Calculations on a (110)-oriented AuNiTaTi surface (space group P4mm, No. 99) (t_film = 9.0 Å) with PET-OMat-S (machine-learned potential) yield a surface formation energy of 1.9 J/m2.
With vdW-DF, we obtain for Cd incorporated on the In sublattice (site 3 of 3) in AlInPSb (space group Pmm2, No. 25) (1-in-6 replacement) a calculated largest energy gap near the Fermi level of 0.229 eV and a calculated gap between the highest occupied and lowest unoccupied levels of 0.000 eV.
With MACE-MPA-0 (machine-learned potential), we obtain for Cu2YSi2 (space group Fmmm, No. 69) a V/N of 16 Å³ per atom.
With DFT-HSE06, we obtain for the (001) surface of TaTi4C5 (space group I4/m) (6.5 Å film) a N(E) within ~0.2 eV of EF of 0.140 states/eV per atom.
Calculations on a neutral As vacancy (site 2 of 3) in Al6As5Sb (space group C222) (24-atom cell, from the pure elements) with PET-OMat-S (machine-learned potential) yield a defect formation energy of 3.6 eV.
With DFT-r2SCAN, we obtain for Ti incorporated on the Nb sublattice (next to 4 Nb and 8 Pt) in Pt3RhNb4 (space group P4/mmm, No. 123) (1-in-16 replacement) a cell length a of 2.807 angstrom, a c-axis length of 16.22 angstrom, a mean dopant-site bond length (CN = 12) of 2.826 angstrom and a lattice volume change on a per-atom basis of -0.374 %.
Calculations on chalcopyrite silver aluminum disulfide with optB86b-vdW yield a formation enthalpy of -0.9 eV atom⁻¹.
Calculations on a neutral As vacancy defect (site 1 of 3) in GaIn5As3Sb3 (space group Cm, No. 8) (cell size N_atoms = 36) with DFT-HSE06 yield a calculated largest energy gap near the Fermi level of 0.261 eV and a calculated gap between the highest occupied and lowest unoccupied levels of 0.000 eV.
Calculations on a (10-10)-oriented Ga3NiRh2Zr3 surface (space group P-62m, No. 189) (t_film = 12.3 Å) with DFT-r2SCAN yield a work function of 3.8 eV.
Calculations on FeRuTi6 (space group I4/mmm, No. 139) with N12 (remark: doubtful: it includes the strain energy of another functional's geometry) yield a formation enthalpy of -0.3 eV atom⁻¹.
Calculations on a (010)-oriented Al3CuCoRh surface (space group Amm2, No. 38) (t_film = 6.2 Å) with PET-OMat-S (machine-learned potential) yield a surface formation energy of 1.4 J/m2.
Calculations on a neutral Mg-on-In antisite in In4Pd4Mg5 (space group P-1, No. 2) (cell size N_atoms = 26) with DFT-r2SCAN yield an average outward movement of the atoms coordinating the defect site of -0.029 angstrom and a greatest distance moved by any host atom of 0.070 angstrom.
Calculations on a (001) film of Ni2PtCo2 (t_film ≈ 8 Å, surface ∥ parent {110}_tet, Fe replacing the outermost Co) with DFT-HSE06 yield a N(E) within ~0.2 eV of EF of 0.217 states/eV per atom, a spin polarisation near the Fermi level of 5.93 % and a largest single-site spin moment (m_max) of 3.464 μ_B.
With optB88-vdW, we obtain for RuTa2N3 (space group P-62m, No. 189) a N(E) within ~0.2 eV of EF of 0.445 states/eV per atom.
With DFT-r2SCAN, we obtain for rhombohedral perovskite lanthanum chromium oxide a cell length a of 5.534 angstrom and a c-axis length of 13.28 angstrom. In the lab, it shows a = 5.53, c = 13.354 Å (diffraction).
Calculations on MgLa2Cu2 (space group P4/mbm) with DFT-r2SCAN yield a N(E) within ~0.2 eV of EF of 0.845 states/eV per atom.
With DFT-r2SCAN, we obtain for Ge substituting for P (site 2 of 4) in In5AlP4Sb2 (space group P1) (1 in 8) a calculated largest energy gap near the Fermi level of 0.224 eV and a calculated gap between the highest occupied and lowest unoccupied levels of 0.000 eV.
Calculations on As substituting for Sn (next to 2 Ge and 2 Si) in Sn2Ge5Si (space group Pm) (25% As) with TM yield a N(E) within ~0.4 eV of EF of 0.217 states/eV per atom.
Calculations on a (100)-oriented Zn3Pt surface (space group I4/mmm, No. 139) (t_film = 5.7 Å) with AM05 (remark: doubtful) yield a N(E) within ~0.2 eV of EF of 0.263 states/eV per atom.
With rev-vdW-DF2, we obtain for a neutral Ga vacancy in Ba3AuGa (space group Fmmm) (30-atom cell) a N(E) within ~0.4 eV of EF of 0.887 states/eV per atom.
With DFT-HSE06, we obtain for CaIrO3 (calcium iridate) (space group R-3, No. 148) a magnetic moment per atom of 0.2 μB per atom. When CaIrO3 (Cmcm) is measured, the saturation moment per atom is 0.008 μB (polycrystal, 5 K, SQUID magnetometry).
Calculations on neutral C in an interstitial position in SnAlGa5 (space group P4/mmm, No. 123) (cell size N_atoms = 28) with DFT-PBEsol yield a N(E) within ~0.4 eV of EF of 0.428 states/eV per atom.
Calculations on Rh2AgGa2 (space group P4/mbm) with optPBE-vdW yield a calculated Eg of 0.0 eV.
With r²SCAN+SOC, we obtain for Sb incorporated on the As sublattice in Ru2Sr2As2N (space group C2/m, No. 12) (1-in-8 replacement) a N(E) within ~0.4 eV of EF of 0.479 states/eV per atom.
With DFT-r2SCAN, we obtain for a (010)-oriented Ni2Ti4P3 surface (space group Amm2, No. 38) (t_film = 21.4 Å) a surface formation energy of 2.2 J/m2.
With DFT-PBEsol, we obtain for Ag4AuSn (space group C2/m) a formation enthalpy of -0.1 eV atom⁻¹.
Calculations on a neutral Mo vacancy defect (site 5 of 7) in Mo13W2 (space group P-1, No. 2) (cell size N_atoms = 30) with r²SCAN+SOC yield a N(E) within ~0.4 eV of EF of 0.597 states/eV per atom.
With PBEsol+DMFT, we obtain for beta-MnO2 (space group P42/mnm) a largest persistent d-electron local moment in the paramagnet of 2.884 μ_B and a largest equal-time local magnetic moment of any d shell of 3.091 μ_B.
Calculations on a (110)-oriented AgPd3Hf2 surface (space group P4mm, No. 99) (t_film = 4.8 Å) with DFT-PBEsol yield a calculated Eg of 0.0 eV.
Calculations on a neutral Ir vacancy (next to 3 Bi and 6 Y) in YIrBi (space group P31m) (27-atom cell, from the pure elements) with r²SCAN+D3(BJ) yield a defect formation energy of 0.5 eV.
With HISS, we obtain for a (001)-oriented ZnSc2N surface (space group Cmcm, No. 63) (t_film = 8.8 Å) a calculated Eg of 0.0 eV.
With DFT-r2SCAN, we obtain for Mn substituting for Co (6-fold site) in NiCo2O4 (space group Imma) (1 in 8) a N(E) within ~0.4 eV of EF of 0.349 states/eV per atom, a spin polarisation near the Fermi level of 32.68 %, a net μ_spin per cell of 20 μ_B and a largest single-site spin moment (m_max) of 2.757 μ_B.